Computed values

formula	symmetry	case	method	remark	result	expt.
Pb2SnTiO6	P4mm	-	r2SCAN meta-GGA	-	calculated band gap 1.6 eV	-
Ga3AlN4	Cm	uniaxially strained by +3% along [001]	GFN1-xTB (tight binding)	-	energy relative to the unstrained cell 5.045 meV/atom; uniaxial stress, positive in tension 4.205 GPa	-
SnCSi	Cm	-	DFT (PBE)	-	density of states within about 0.2 eV of the Fermi level 0.201 states/eV per atom	-
Mg2GeHfO6	R3	-	SevenNet-0+D3(BJ) (machine-learned potential)	-	elastic constant C44 71.12 GPa; Poisson's ratio (Hill average) 0.286; longitudinal speed of sound in a polycrystal 6.429 km/s; transverse speed of sound in a polycrystal 3.522 km/s; elastic Debye temperature 531.2 K	-
Ca3Ni2Al7	R-3m	-	DFT (PBE)	-	lattice constant a 5.550 Å; lattice constant c 25.49 Å	-
antimony trisulfide	R-3m	-	DFT-LDA	-	lowest optical phonon at the zone centre (negative if imaginary) 60.92 cm⁻¹	-
CdZnSe2	R3m	+2% (0001) biaxial strain, out-of-plane dimension fixed	PBE+D3(BJ)	-	energy relative to the unstrained cell 7.200 meV/atom; mean in-plane stress, positive in tension 2.294 GPa	-
wurtzite boron nitride	-	uniaxially strained by -1.5% along [0001]	non-SCC DFTB (tight binding)	-	hole mass (harmonic mean over directions) 0.796 m_e; energy relative to the unstrained cell 3.377 meV/atom; uniaxial stress, positive in tension -11.69 GPa	-
Sc2TiSiO7	Cm	uniaxially strained by +0.5% along [100]	DFT (PBEsol)	doubtful	mean electron mass 3.17 m_e	-
wurtzite SiGe	P6_3mc	-	WC	-	calculated smallest direct gap 0.422 eV	-
MgZnO2	P-4m2	+1.2% equibiaxial strain in (001)	optB88-vdW	-	hole mass (harmonic mean over directions) 0.793 m_e; energy relative to the unstrained cell 1.218 meV/atom; mean in-plane stress, positive in tension 1.099 GPa	-
HZO	P-4m2	+3% equibiaxial strain in (100)	r2SCAN meta-GGA	-	energy relative to the unstrained cell 15.76 meV/atom; mean in-plane stress, positive in tension 6.806 GPa	-
HfWO5	Pmc21	-	DFT (PBE)	doubtful	mean electron mass 0.98 m_e	-
Pb2HfTiO6	R3m	-	SevenNet-l3i5 (machine-learned potential)	without LO-TO splitting	top optical phonon 780 cm-1	-
K4CuP2	R-3m	on the lattice of K4CdP2	DFT (PBEsol)	-	density of states within about 0.2 eV of the Fermi level 0.554 states/eV per atom; spin polarisation near the Fermi level -47.01 %; largest spin moment on one atom 0.154 μB	-
CuSiSb2	P4/mmm	at 6 GPa	PET-OMAD-S (machine-learned potential)	-	volume 18 Å³/atom	-
Cd2HgZnS4	P3m1	+0.8% equibiaxial strain in (0001)	Stillinger-Weber (force field)	-	energy relative to the unstrained cell 1.293 meV/atom; mean in-plane stress, positive in tension 1.077 GPa	-
CoAg3Cu2	P4mm	at a pressure of 3 GPa	DFT-LDA	-	net moment 0.2 μB/atom	-
tantalum disulfide	-	2D sheet	rev-vdW-DF2	-	density of states within about 0.2 eV of the Fermi level 0.752 states/eV per atom; mean in-plane Young's modulus of the sheet 110.6 N/m	-
Ta4NbW3C4	Pm	-	DFT (PBEsol)	-	calculated band gap 0.0 eV	-
carbon	-	2D sheet, +1.6% in-plane biaxial strain	LCBOP (force field)	-	lowest optical phonon at the zone centre (negative if imaginary) 829.0 cm⁻¹	-
Mg2PbPBr3	P4/mmm	-	DFT-LDA	-	volume 25 Å³/atom	-
Sn4C9Si3	P3m1	-	r2SCAN meta-GGA	-	volume 13 Å³/atom	-
InGaP2	P-4m2	constrained to the InGaAs2 lattice	r²SCANh	-	calculated smallest direct gap 1.199 eV	unstrained InGaP2 (alloy, F-43m): band gap 1.9 eV (295 K)
HfAu	Pm-3m	-	DFT (PBEsol)	-	density 16.38 g/cm³; mean distance to the nearest neighbour 2.913 Å; lattice constant a 3.364 Å; mean distance from the Au site to its 8 nearest neighbours 2.913 Å	-
Ru5Ni	P-6m2	-	MACE-MPA-0 (machine-learned potential)	-	bulk modulus 304 GPa	-
Se5S	P1	uniaxially strained by +2% along [001]	GLLB-SC	-	mean electron mass 0.30 m_e	-
Ba3Mn2O8	R-3m	-	PBEsol+U	-	net moment 0.3 μB/atom	-
Ga2Al3P5	I-4m2	at a pressure of 4.5 GPa	DFT (PBE)	-	static permittivity 11	-
rock-salt ZrN	Fm-3m	-	DFT (PBEsol)	-	density of states within about 0.2 eV of the Fermi level 0.329 states/eV per atom; mean Fermi velocity 10.28 10⁵ m/s; shear modulus (Hill average) 164.2 GPa; Young's modulus (Hill average) 409.8 GPa; elastic constant C11 589.2 GPa; elastic constant C12 111.5 GPa	shear modulus 153 GPa (rock salt, average shear modulus), Young's modulus 500 GPa (cubic), C11 471 GPa (295 K, neutron scattering), C12 88 GPa (295 K, neutron scattering)
Ti3ReS5Se3	P3m1	on the lattice of Mo3ReS5Se3	HSE06 hybrid DFT	-	calculated band gap 0.0 eV	-
Zn3SeTe2	P3m1	-	PET-OMAD-S+D3(BJ) (machine-learned potential)	without LO-TO splitting	top optical phonon 234 cm-1	-